DFT results

Compound; Space group; Case; Method; Remark; Result; measured
MgO; -; (110) film, about 7 Å thick; DFT (LDA); -; VBM depth below vacuum 4.6 eV; -
Ba3Sc2O6; I4/mmm; (101) surface, 4.0 Å film; DFT (PBEsol); -; specific surface energy 0.7 J m⁻²; -
AuHf₂; No. 139; -; DFT (PBEsol); -; ΔEf -0.5 eV/atom; -
NbW3S4Se4; R3m; sheet, 2 layers; DFT (LDA); doubtful; vacuum work function 5.5 eV; -
HfZrCN; P4/mmm; neutral N interstitial, 32-atom cell, from the pure elements; DFT (r2SCAN); -; E_f 2.9 eV; -
HfZnNa₂O₄; No. 12; -; DFT (PBEsol); -; V/N 12 Å³/atom; -
Cu2Sb-type MnAlGe; P4/nmm; neutral Al-on-Mn antisite, 24-atom cell; DFT (PBEsol); -; "DOS within ~0.4 eV of EF 0.530 states/eV per atom; spin polarization around the Fermi energy -33.59 %; net spin magnetisation per cell 11.35 μB; largest local spin magnetic moment μ_spin 1.974 μB"; -
NiCuAl2; P4/mmm; Pt substituting for Cu, 25% Pt; DFT (PBE); -; DOS within ~0.4 eV of EF 0.278 states/eV per atom; -
hcp Tb; No. 194; -; PET-OMat-S (machine-learned potential); -; V/N 33 Å³/atom; volume = 31.97 Å³/atom (diffraction)
Al₂GaInSb₄; No. 156; neutral vacancy on the In sublattice, 32-atom cell, from the pure elements; DFT (PBEsol); doubtful; E_f 1.7 eV; -
wurtzite CdSe; -; neutral Se self-interstitial, 36-atom cell, Cd-rich; PBE+D3(BJ); doubtful: it includes the strain energy of another functional's geometry; E_f 2.6 eV; -
(010)-oriented ordered W₀.₇₅Mo₀.₂₅ surface; No. 71; 4.5 Å film; DFT (PBE); -; specific surface energy 3.0 J m⁻²; -
cubic CdTe; No. 216; neutral vacancy on the Te sublattice, 32-atom cell; DFT (LDA); -; "avg. 1NN radial relaxation around the defect (+ outward, − inward) -0.433 Å; largest displacement of a host atom 0.808 Å"; -
Al₂Ga₂Sc₃LuO₁₂; No. 146; -; SevenNet-0 (machine-learned potential); -; "C44 75.80 GPa; Γ-point frequency of the computational cell's topmost phonon branch 687.5 cm-1"; -
TiPdSi2; P21/m; (010) surface, 5.3 Å film; DFT (r2SCAN); -; DOS within ~0.2 eV of EF 0.575 states/eV per atom; -
LaScNb2O8; I-4; neutral Nb vacancy (site 1 of 2), 24-atom cell, from the pure elements; DFT (PBE); -; E_f 15.5 eV; -